{"formula": "titanium(IV) oxide (TiO₂)", "sg": "Fd3̄m, #227", "case": "+0.75% isotropic strain within the (001) plane", "xc": "GW (G₀W₀@PBE)", "computed electronic band gap [eV]": 5.65, "experiment": "unstrained TiO2 (anatase, I41/amd): band gap 3.14 eV (powder, single-beam photoacoustic spectroscopy)"}
{"formula": "Ga₄Al₂P₅Sb", "sg": "Pm, #6", "xc": "LAK", "computed electronic band gap [eV]": 1.27}
{"formula": "zinc-blende aluminium arsenide", "case": "[111] axis strained uniaxially by -0.75%", "xc": "DFT-PBEsol", "computed electronic band gap [eV]": 1.28, "experiment": "unstrained AlAs (F-43m): band gap 2.15 eV (300 K)"}
{"formula": "CaZnO₂", "sg": "P3m1, #156", "case": "at 0.5 GPa", "xc": "revPBE", "computed electronic band gap [eV]": 1.74}
{"formula": "InGa₅N₆", "sg": "Cm, #8", "case": "+1.5% isotropic strain within the (001) plane", "xc": "HSE06@PBE", "computed electronic band gap [eV]": 2.38}
{"formula": "TiVO₄", "sg": "I4̄m2, #119", "case": "sheared by +6.75% between the [110] and [001] axes", "xc": "DFT-r2SCAN", "computed electronic band gap [eV]": 0.00}
{"formula": "aluminium nitride (AlN)", "sg": "P6₃/mmc, #194", "xc": "PBEsol+D3", "computed electronic band gap [eV]": 4.71, "experiment": "AlN (2H, P63mc): band gap 6.2 eV (direct)"}
{"formula": "GeSi₃", "sg": "R3m, #160", "case": "-3% isotropic strain within the (0001) plane", "xc": "DFT-HSE06", "computed electronic band gap [eV]": 0.81}
{"formula": "cubic CaTiO3", "sg": "Pm-3m", "case": "at 1.5 GPa", "xc": "GW (G₀W₀@PBE)", "computed electronic band gap [eV]": 3.41, "experiment": "CaTiO3 (Pnma): band gap 3.4 eV (n-type)"}
{"formula": "α-trisilicon tetranitride", "case": "+2.4% isotropic strain within the (0001) plane", "xc": "GFN1-xTB (tight binding)", "computed electronic band gap [eV]": 4.35, "experiment": "unstrained Si3N4 (P31c): optical gap 5.6 eV (powder, diffuse reflectance edge)"}
{"formula": "SbPt₇", "sg": "Fm3̄m, #225", "xc": "DFT-PBE", "computed electronic band gap [eV]": 0.00}
{"formula": "Ti5C2N3", "sg": "C2/m", "case": "+1% biaxial strain in the (001) plane", "xc": "DFT-PBE", "computed electronic band gap [eV]": 0.00}